NbSbO4 [Pna21] was studied in GW (G₀W₀@r2SCAN), where its calculated smallest direct band-gap energy Eg,dir equals 4.30 eV, its quasiparticle weight at the valence band maximum equals 0.77, its QP weight at the CBM equals 0.78, its calculated electronic band gap Eg with SOC included equals 4.12 eV and its calculated lowest direct bandgap including spin-orbit interaction equals 4.29 eV. Measurements on it find a band gap of 3.1 eV (powder, diffuse reflectance).

VLiCs2Se4 [Fddd] was studied in r2SCAN+rVV10, where its calculated smallest direct band-gap energy Eg,dir equals 1.35 eV.

Within r2SCAN+rVV10, BaGeTe2 [C2/c] is found to have a calculated smallest direct band-gap energy Eg,dir of 1.85 eV and a calculated electronic band gap Eg with SOC included of 1.58 eV.

Within hybrid DFT (HSE06), cubic antiperovskite Sr3SiO is found to have a calculated smallest direct band-gap energy Eg,dir of 0.25 eV, a calculated electronic band gap Eg with SOC included of 0.23 eV and a calculated lowest direct bandgap including spin-orbit interaction of 0.23 eV. As measured, Sr3SiO (Pnma) has a band gap of 0.84 eV (powder, diffuse reflectance) and an optical gap of 0.84 eV (from a Tauc plot for a direct gap, at room temperature, by diffuse reflectance, on a pressed powder).

Within hybrid DFT (HSE06), perovskite CaCsCl3 is found to have a calculated smallest direct band-gap energy Eg,dir of 7.07 eV and a calculated electronic band gap Eg with SOC included of 6.83 eV.

Within hybrid DFT (HSE06), Tl2NdTbS4 [P2/m] (remark: 4f levels left out) is found to have a calculated smallest direct band-gap energy Eg,dir of 2.24 eV, a calculated electronic band gap Eg with SOC included of 2.10 eV and a calculated lowest direct bandgap including spin-orbit interaction of 2.22 eV.

Within DFT (r2SCAN), SmLi2SbS4 [P2/m] (remark: 4f levels left out) is found to have a calculated smallest direct band-gap energy Eg,dir of 2.10 eV, a calculated electronic band gap Eg with SOC included of 1.58 eV and a calculated lowest direct bandgap including spin-orbit interaction of 2.05 eV.

Within hybrid DFT (HSE06), CrZnLiF6 [P-31c] is found to have a calculated smallest direct band-gap energy Eg,dir of 5.71 eV.

Within hybrid DFT (HSE06), BaC2O4·2H2O [P21/c] is found to have a calculated smallest direct band-gap energy Eg,dir of 5.11 eV and a calculated electronic band gap Eg with SOC included of 5.09 eV.

IrAmH6 [R-3m] was studied in hybrid DFT (HSE06), where its calculated smallest direct band-gap energy Eg,dir equals 1.22 eV.

C12H12B2F4N4O [P21] was studied in hybrid DFT (HSE06), where its calculated smallest direct band-gap energy Eg,dir equals 3.07 eV and its calculated electronic band gap Eg with SOC included equals 2.87 eV.

Within hybrid DFT (HSE06), Mo3Te2Se4 [P3m1] is found to have a calculated smallest direct band-gap energy Eg,dir of 0.95 eV, a calculated electronic band gap Eg with SOC included of 0.76 eV and a calculated lowest direct bandgap including spin-orbit interaction of 0.76 eV.

Within hybrid DFT (HSE06), Fr2LiDyI6 [Fm-3m] (remark: 4f levels left out) is found to have a calculated smallest direct band-gap energy Eg,dir of 4.07 eV, a calculated electronic band gap Eg with SOC included of 3.81 eV and a calculated lowest direct bandgap including spin-orbit interaction of 3.81 eV.

Within hybrid DFT (HSE06), PuCr2Ba3O9 [P-3m1] is found to have a calculated smallest direct band-gap energy Eg,dir of 2.28 eV.

Within hybrid DFT (HSE06), Ag5KF6 [C2/m] is found to have a calculated smallest direct band-gap energy Eg,dir of 2.01 eV and a calculated electronic band gap Eg with SOC included of 1.97 eV.

Within hybrid DFT (HSE06), Cd2Nb2O7 [Fd-3m] is found to have a calculated smallest direct band-gap energy Eg,dir of 4.01 eV and a calculated electronic band gap Eg with SOC included of 3.54 eV.